Computed values

We ran SevenNet-l3i5+D3(BJ) (machine-learned potential) on SnZnO2 (P4mm) (at 2 GPa) and found that its volume is 14.7 Å³/atom.
We ran r2SCAN meta-GGA on orthorhombic HV2 (C222, no. 21) (-2.4% biaxial strain in the (100) plane, other dimensions held) and found that its density of states within about 0.2 eV of the Fermi level is 0.599 states/eV per atom, its mean Fermi velocity is 3.614 10⁵ m/s, its energy relative to the unstrained cell is 18.38 meV/atom and its mean in-plane stress, positive in tension is -13.23 GPa.
When LiMnPO4 (I-4) is calculated with DFT (PBEsol), the net magnetic moment is 0.71 μB/atom.
When Si2CN4 (Aea2) (+1% biaxial strain in the (001) plane) is calculated with GFN1-xTB (tight binding), the mean electron effective mass is 1.53 m_e.
When beta-Zr (Im-3m) is calculated with PET-MAD-S 1.6 (machine-learned potential), the volume is 23.2 Å³/atom. Experimentally, Zr (Im-3m) has a volume of 23.72 Å³/atom (diffraction).
When orthorhombic As8BIn7 (Pmm2, no. 25) is calculated with MS2, the volume is 26.2 Å³/atom.
When orthorhombic NbO6SbSn2 (Amm2, no. 38) is calculated with rev-vdW-DF2, the volume is 16.6 Å³/atom.
We ran DFT-LDA on rhombohedral Al5As4P (R3m, no. 160) and found that its mean electron effective mass is 0.37 m_e.
When hexagonal Bi3In2Sb (P-6m2, no. 187) is calculated with DFT (PBE), the formation energy is 0.11 eV/atom.
We ran PBE+U on trigonal Ba6MnO18Ti5 (P3m1, no. 156) and found that its net magnetic moment is 0.10 μB/atom.
We ran PET-MAD-S 1.6 (machine-learned potential) on rhombohedral MoN4Ti2Zr (R3m, no. 160) and found that its lowest optical phonon at the zone centre (negative if imaginary) is 93.25 cm⁻¹.
When tetragonal GeO2Sn (P4mm, no. 99) is calculated with DFT-LDA, the mean electron effective mass is 0.28 m_e.
When 1T-HfSe2 (P-3m1, no. 164) is calculated with rev-vdW-DF2, the calculated smallest direct gap is 1.499 eV. In experiments on HfSe2 (P-3m1), the smallest direct gap is 2.02 eV (1T, reflectivity).
When tetragonal AlMg2Sr (P4/mmm, no. 123) is calculated with DFT (PBEsol), the density is 2.564 g/cm³, the mean distance to the nearest neighbour is 3.136 Å, the lattice constant a is 3.597 Å, the lattice constant c is 8.167 Å and the mean distance from the Al site to its 8 nearest neighbours is 2.990 Å.
We ran DFT (PBEsol) on tetragonal Ba2CrMgO6 (P4/mmm, no. 123) and found that its density is 5.880 g/cm³, its mean distance to the nearest neighbour is 2.064 Å, its lattice constant a is 3.949 Å, its lattice constant c is 8.094 Å and its mean distance from the Mg site to its 6 nearest neighbours is 2.086 Å.
We ran DFT-LDA on monoclinic CN2Nb4Si (C2/m, no. 12) (+4.5% biaxial strain in the (001) plane, other dimensions held) and found that its density of states within about 0.2 eV of the Fermi level is 0.394 states/eV per atom, its energy relative to the unstrained cell is 89.80 meV/atom and its mean in-plane stress, positive in tension is 22.01 GPa.